Calculated properties

Compound, Symmetry, Method, Volume [Å³/atom], experiment
HP-Bi2O3, P31c, GGA-PBEsol, 15.4, Bi2O3 (P-421c): volume 16.91 Å³/atom (diffraction)